DFT results

Compound & Symmetry & Case & lab value & Functional & Remark & Result \\
\hline
RbKH2F4 & I422 & - & - & mBEEF & - & theoretical min. direct gap 7.810 eV \\
LaHfAs2 (lanthanum hafnium arsenide) & R-3m & - & - & DFT (PBEsol) & - & c13 78.22 GPa; c33 155.1 GPa; c44 85.29 GPa; Drude plasma energy ħω_p averaged over directions 4.438 eV; bare in-plane plasma frequency ωp,ab 4.507 eV; c-axis unscreened plasma energy 4.295 eV \\
PdC2 (palladium carbide) & Pa-3 & - & - & DFT (LDA) & - & ΔHf 1.2 eV/atom \\
Ta2Pb intermetallic & I4/mmm & - & - & DFT (LDA) & - & ΔHf 0.3 eV/atom \\
carbon (C) & R-3m & +1.2% uniaxial strain along [0001] & unstrained C (Fd-3m): volume 5.67 Å³/atom (293 K, diffraction) & GFN1-xTB (tight binding) & - & volume 9 Å³/atom \\
AuB & I4/mmm & - & - & DFT (PBEsol) & without LO-TO splitting & highest optical phonon frequency at Γ 913 cm⁻¹ \\
BaAl2SnO6 (barium aluminum tin oxide) & P-3m1 & - & - & r²SCAN+D3(BJ) & - & volume 13 Å³/atom \\
TiCu2Ga intermetallic & F-43m & - & - & DFT (r2SCAN) & - & room-temperature resistivity 26 μΩ·cm \\
Sr4PBiO & I4mm & - & - & DFT (PBEsol) & - & lowest ω_opt(Γ) (< 0 if imaginary) 55.68 cm⁻¹ \\
InGaAlSb3 (indium gallium aluminum antimonide) & Pmm2 & - & - & DFT (r2SCAN) & - & mh* (harmonic average over directions) 0.104 m_0 \\
Al3PSb2 & I-4m2 & +0.5% biaxial strain in the (110) plane & - & hybrid DFT (HSE06) & - & theoretical min. direct gap 1.445 eV \\
zinc tin phosphide (ZnSnP2) & P-4m2 & - & - & DFT (PBEsol) & - & volume 22 Å³/atom \\
TiPt4Al3 intermetallic & P4/mmm & - & - & HSEsol & - & electronic density of states near the Fermi level (within about 0.2 eV) 0.363 states/eV per atom \\
NaCdCl3 & Pm-3m & - & - & hybrid DFT (HSE06) & - & theoretical bandgap 3.3 eV \\
Heusler HfPd2Sn & Fm-3m & -0.8% biaxial strain in the (001) plane & - & SevenNet-l3i5 (machine-learned potential) & - & lowest ω_opt(Γ) (< 0 if imaginary) 58.12 cm⁻¹ \\
ordered In0.375Ga0.625P & R3m & - & - & rev-vdW-DF2 & - & theoretical bandgap 0.7 eV \\